PET-OMat-S (machine-learned potential) run on BP (Fm-3m) finished: volume = 9.7 Å^3/atom; vs measured: BP (F-43m): volume = 11.77 Å³/atom (diffraction)
DFT (PBE) run on calcium magnesium silicide (Pnma), uniaxial strain ε = +2.4% along [001] (remark: without LO-TO splitting) finished: highest Γ-point phonon frequency = 282 cm-1
DFT (PBE) run on ZrHf2O6 (C222) (remark: doubtful) finished: hole effective mass (harmonic mean over directions) = 2.215 m0
DFT (PBEsol) run on TaAg (Cmmm), keeping the WAg lattice finished: calculated bandgap = 0.00 eV